{"compound": "TlRb2PO4", "space_group": "Imm2", "method": "r²SCAN", "remark": "without LO-TO splitting", "highest zone-center phonon frequency [cm-1]": 1017}
{"compound": "Nb2SiSb3", "space_group": "P-4m2", "method": "r²SCAN", "density [g/cm³]": 7.878, "mean distance to the nearest neighbour [Å]": 2.827, "lattice constant a [Å]": 3.857, "lattice constant c [Å]": 8.207, "mean distance from the Nb site to its 9 nearest neighbours [Å]": 2.892}
{"compound": "InHg2AgS4", "space_group": "I-42m", "method": "PET-MAD-S 1.6 (machine-learned potential)", "volume [Å³/atom]": 25.3}
{"compound": "Na3AsSe4", "space_group": "I-43m", "method": "HSE", "volume [Å³/atom]": 25.2}
{"compound": "PbZnF6", "space_group": "R-3", "method": "GGA-PBEsol", "formation energy [eV/atom]": -2.05}
{"compound": "CaNiPN", "space_group": "P4/nmm", "method": "HSE", "bulk modulus [GPa]": 129}
{"compound": "Hf2TiNbN", "space_group": "P4/mmm", "method": "SevenNet-0 (machine-learned potential)", "formation energy [eV/atom]": -0.69}
{"compound": "CdCN2", "space_group": "I-4m2", "method": "r²SCAN", "formation energy [eV/atom]": 0.02}
{"compound": "ZnCu3", "space_group": "P-6m2", "method": "HSE", "volume [Å³/atom]": 12.5}
{"compound": "V2AlYO8", "space_group": "I-4", "method": "TASK", "remark": "doubtful", "mean electron effective mass [m_e]": 5.07}
{"compound": "4H-Ag", "system": "+1% isotropic strain within the (0001) plane", "observed": "unstrained Ag (P63/mmc): volume = 18.04 Å³/atom (diffraction)", "method": "GGA-PBEsol", "volume [Å³/atom]": 16.9}
{"compound": "Pb2Hg2ZnS5", "space_group": "I-4m2", "system": "on the lattice of Cd2Hg2ZnS5", "method": "r²SCAN", "remark": "without LO-TO splitting", "highest zone-center phonon frequency [cm-1]": 357}